Computed values

Crystal & Space group & Case & Functional & Remark & Result & measured \\
\hline
BiVSe4 & P-6m2 & - & LAK & - & magnetization M 0.17 Bohr magnetons per atom & - \\
Cu2InAlO4 & C2/m & +0.5% uniaxial strain along [100] & SevenNet-0+D3(BJ) (machine-learned potential) & - & cell volume per atom 12.0 Å^3/atom & - \\
ScTiIr6B & F-43m & - & DFT-PBE & - & density of states within about 0.2 eV of the Fermi energy 0.340 states/eV per atom & - \\
YSc2InN4 & R3m & -3.6% biaxial strain parallel to (0001) & MACE-MPA-0+D3(BJ) (machine-learned potential) & - & ΔE vs. the undeformed cell 45.76 meV atom⁻¹; mean biaxial stress (tension positive) -17.46 GPa & - \\
TiSe2O6 & P21/c & -3% biaxial strain in the (100) plane & r²SCAN+D3(BJ)-ATM & - & cell volume per atom 13.3 Å^3/atom & unstrained TiSe2O6 (P21/c): volume = 13.75 Å³/atom (diffraction) \\
Y4MnCuTi2O12 & P-1 & -4.5% biaxial strain parallel to (001) & DFT-PBE & - & lattice parameter along the a axis 5.094 angstrom; lattice parameter b 5.505 angstrom; unit-cell edge length c 8.024 angstrom; calculated density 5.627 g/cm³; mean distance to the closest neighbouring atom 1.995 angstrom; shortest Mn nearest-neighbour distance 1.899 angstrom & - \\
Li2TaNbO6 & C2 & - & rSCAN & - & electron band mass 1.81 mₑ & - \\
VHfCN & R3m & -1% strain applied along the [1-100] axis & DFT-PBEsol & - & lattice parameter along the a axis 3.055 angstrom; unit-cell edge length c 14.97 angstrom; calculated density 10.45 g/cm³; mean distance to the closest neighbouring atom 2.124 angstrom; shortest N nearest-neighbour distance 2.131 angstrom; longest N–neighbour distance in the first coordination sphere 2.216 angstrom & - \\
BN & P-6m2 & -1% biaxial strain parallel to (0001) & r²SCAN+rVV10 & - & ΔE vs. the undeformed cell 6.635 meV atom⁻¹; mean biaxial stress (tension positive) -12.00 GPa & - \\
Mg2ScGa3O8 & Cm & - & MACE-MPA-0+D3(BJ) (machine-learned potential) & without LO-TO splitting & highest-frequency Γ mode without LO–TO splitting 681 cm^-1 & - \\
Zr2NbHfSi4 & Pm & - & DFT-PBEsol & doubtful: it includes the strain energy of another functional's geometry & ΔH_f -0.89 eV/atom & - \\
alpha-quartz GeO2 & P3221 & +0.75% biaxial strain in the (11-20) plane & DFT-PBE & - & electron band mass 0.43 mₑ & - \\
InLi3S2 & Cmme & - & SevenNet-l3i5 (machine-learned potential) & - & ΔH_f -0.77 eV/atom & - \\
Al2BAs3 & P3m1 & - & DFT-PBE & - & theoretical energy gap 0.34 eV & - \\
CaBe2CS & P3m1 & +3.6% biaxial strain parallel to (0001) & GW (G0W0 from LDA) & - & theoretical energy gap 2.39 eV & - \\
WVS4 & P-3m1 & - & MACE-MPA-0 (machine-learned potential) & doubtful: it includes the strain energy of another functional's geometry & ΔH_f -0.81 eV/atom & - \\
BaAu5 & P6/mmm & - & PET-OMAD-S (machine-learned potential) & - & cell volume per atom 21.4 Å^3/atom & volume = 21.23 Å³/atom (diffraction) \\
Nb & - & - & GFN1-xTB (tight binding) & - & bulk modulus 99 GPa & bulk modulus = 163.78 GPa (298 K) \\
SnGe3 & P6_3mc & - & GFN1-xTB (tight binding) & - & cell volume per atom 26.2 Å^3/atom & - \\
ScGe2SbTe5 & P3m1 & - & rev-vdW-DF2 & - & calculated density 6.011 g/cm³; mean distance to the closest neighbouring atom 2.932 angstrom; lattice parameter along the a axis 4.215 angstrom; unit-cell edge length c 17.06 angstrom; mean distance between the scandium site and the 6 closest atoms 2.951 angstrom & - \\
Al3B5N8 & Pmm2 & - & rev-vdW-DF2 & - & electron band mass 0.66 mₑ & - \\
KScZr2O6 & P4/mmm & - & DFT-r2SCAN & doubtful: it includes the strain energy of another functional's geometry & ΔH_f -3.18 eV/atom & - \\
chalcopyrite ZnSnAs2 & - & - & revPBE & - & cell volume per atom 27.8 Å^3/atom & volume = 25.04 Å³/atom (diffraction) \\
LiBiSn2O6 & R3 & P = 2 GPa & HSE06@PBE & - & theoretical energy gap 3.13 eV & - \\
Cs2Sn2Cl3Br3 & Pmm2 & -1.2% biaxial strain parallel to (001) & DFT-r2SCAN & - & electron band mass 0.26 mₑ & - \\
LaScSi2O7 & C2 & P = 4 GPa & SevenNet-0 (machine-learned potential) & - & cell volume per atom 12.7 Å^3/atom & - \\
Ag3AsSe3 & R3c & +1.5% biaxial strain in the (0001) plane & mBJ & - & m_h* (harmonic average over directions) 0.393 mₑ & - \\
W3Mo5N8 & P-3m1 & -3% biaxial strain in the (0001) plane & PET-OMAD-S (machine-learned potential) & - & cell volume per atom 9.5 Å^3/atom & - \\
InWO3 & Pm-3m & -1.5% strain applied along the [001] axis & PET-OMat-S (machine-learned potential) & - & ΔE vs. the undeformed cell 2.101 meV atom⁻¹; applied uniaxial stress (σ > 0 for tension) -3.360 GPa & - \\
Cd5ZnS5Se & P2 & - & SevenNet-l3i5 (machine-learned potential) & - & bulk modulus 54 GPa & - \\
InAsAl2N4 & P-42m & - & DFT-PBEsol & - & lowest zone-center optical phonon frequency (negative if imaginary) 61.12 cm^-1 & - \\
SrCaPb2O6 & P4/mmm & cell parameters taken from SrCaZr2O6 & DFT-PBE & - & density of states within about 0.2 eV of the Fermi energy 0.048 states/eV per atom & - \\